{"compound": "orthorhombic Ta₃Ru₂Rh₂Co₅", "space_group": "Pmm2, no. 25", "system": "(001)-plane biaxial strain: +1.5%", "method": "DFT (PBE)", "volume [Å³/atom]": 13.5}
{"compound": "hexagonal RhCu", "space_group": "P6̄m2, no. 187", "method": "DFT (PBEsol)", "volume [Å³/atom]": 12.7}
{"compound": "monoclinic PdNiTe₂Se₂", "space_group": "P2/m, no. 10", "method": "DFT-LDA", "volume [Å³/atom]": 20.1}
{"compound": "rhombohedral Cd₂SeTe", "space_group": "R3̄m, no. 166", "system": "under uniaxial strain of +1.2% in the [0001] direction", "method": "PET-OMAD-S (machine-learned potential)", "volume [Å³/atom]": 24.7}
{"compound": "trigonal PtS₂", "space_group": "P3̄m1, no. 164", "system": "under uniaxial strain of +3% in the [11̄00] direction", "method": "GFN1-xTB (tight binding)", "volume [Å³/atom]": 16.9, "lab value": "unstrained PtS2 (P-3m1): volume 18.26 Å³/atom (diffraction)"}
{"compound": "orthorhombic ZnAuCu", "space_group": "Imma, no. 74", "method": "DFT (PBE)", "volume [Å³/atom]": 16.3}
{"compound": "monoclinic SnReS₄", "space_group": "P2/m, no. 10", "system": "at 2 GPa", "method": "rev-vdW-DF2", "volume [Å³/atom]": 19.2}
{"compound": "orthorhombic Ta₅MoC₃N₃", "space_group": "Imm2, no. 44", "method": "DFT (PBEsol)", "volume [Å³/atom]": 11.5}
{"compound": "B2 MgAg", "space_group": "Pm3̄m, no. 221", "system": "(111)-plane biaxial strain: +0.75%", "method": "SevenNet-0 (machine-learned potential)", "volume [Å³/atom]": 18.8, "lab value": "unstrained MgAg (Pm-3m): volume 17.64 Å³/atom (diffraction)"}
{"compound": "TaMoS2Se2", "space_group": "P3m1", "method": "PBE+D3(BJ)", "volume [Å³/atom]": 19.2}
{"compound": "orthorhombic S", "space_group": "Pmma, no. 51", "method": "DFT (PBE)", "remark": "doubtful", "volume [Å³/atom]": 22.8, "lab value": "S (Fddd): volume 26.15 Å³/atom (293 K, diffraction)"}
{"compound": "wurtzite InAs", "space_group": "P63mc", "system": "at 1 GPa", "method": "PET-MAD-S 1.6 (machine-learned potential)", "volume [Å³/atom]": 27.9, "lab value": "InAs (F-43m) at ambient pressure: volume 27.79 Å³/atom (diffraction)"}
{"compound": "rhombohedral Pb₃ZnS₄", "space_group": "R3̄m, no. 166", "system": "at 6 GPa", "method": "PBE+D3", "volume [Å³/atom]": 22.1}
{"compound": "tetragonal Pb₂ZnS₃", "space_group": "I4/mmm, no. 139", "method": "DFT (PBE)", "volume [Å³/atom]": 24.9}
{"compound": "2H-SiGe", "method": "DFT (PBEsol)", "volume [Å³/atom]": 21.4}
{"compound": "cubic Mg₃ZnO₄", "space_group": "Pm3̄m, no. 221", "method": "DFT (PBE)", "volume [Å³/atom]": 9.8}
{"compound": "trigonal HfZr₃Nb₂N₆", "space_group": "P3m1, no. 156", "system": "(0001)-plane biaxial strain: -1%", "method": "DFT (PBEsol)", "volume [Å³/atom]": 11.2}
{"compound": "monoclinic Ni₃Fe", "space_group": "P2/m, no. 10", "method": "EAM (force field)", "volume [Å³/atom]": 10.5, "lab value": "Ni3Fe (Pm-3m): volume 11.14 Å³/atom (diffraction)"}
{"compound": "HfTi3O8", "space_group": "Cmmm", "system": "+1.5% biaxial strain in the (100) plane", "method": "SevenNet-l3i5+D3(BJ) (machine-learned potential)", "volume [Å³/atom]": 11.3}
{"compound": "ScNbO4", "space_group": "P-4m2", "system": "at 8 GPa", "method": "MACE-MPA-0 (machine-learned potential)", "volume [Å³/atom]": 10.4}
{"compound": "InTe", "space_group": "R3m", "method": "r2SCAN+D3(BJ)", "volume [Å³/atom]": 36.0, "lab value": "InTe (Fm-3m): volume 29.22 Å³/atom (diffraction)"}
{"compound": "tetragonal SnZnO₂", "space_group": "P4mm, no. 99", "method": "DFT-LDA", "volume [Å³/atom]": 16.1}
{"compound": "L21 MnNi₂Si", "method": "DFT (PBE)", "volume [Å³/atom]": 11.6}
{"compound": "rhombohedral Pb₂SSe", "space_group": "R3̄m, no. 166", "method": "DFT-LDA", "volume [Å³/atom]": 25.7}
{"compound": "tetragonal Sr₂HfMnO₆", "space_group": "P4/mmm, no. 123", "method": "DFT (PBEsol)", "remark": "not the ground state", "volume [Å³/atom]": 12.4}
{"compound": "trigonal Pb₃C₂Ge", "space_group": "P3m1, no. 156", "method": "PET-OMAD-S (machine-learned potential)", "volume [Å³/atom]": 22.0}
{"compound": "orthorhombic Nb₂TaGeO₈", "space_group": "Pmm2, no. 25", "method": "PET-MAD-S 1.6 (machine-learned potential)", "volume [Å³/atom]": 10.8}
{"compound": "rhombohedral Li₂TaAsO₆", "space_group": "R3, no. 146", "method": "PET-OMat-S (machine-learned potential)", "volume [Å³/atom]": 9.8}
{"compound": "rhombohedral PbGeAs₂", "space_group": "R3m, no. 160", "method": "PET-OMat-S+D3(BJ) (machine-learned potential)", "volume [Å³/atom]": 30.2}
{"compound": "orthorhombic InAlN₂", "space_group": "Pmn2₁, no. 31", "system": "(001)-plane biaxial strain: +1.5%", "method": "DFT (PBE)", "volume [Å³/atom]": 13.3}
{"compound": "hexagonal ScBN₂", "space_group": "P6̄m2, no. 187", "method": "PET-OMat-S (machine-learned potential)", "volume [Å³/atom]": 10.6}
{"compound": "Ba2BiTaO6", "space_group": "R-3", "method": "SevenNet-0 (machine-learned potential)", "volume [Å³/atom]": 16.2}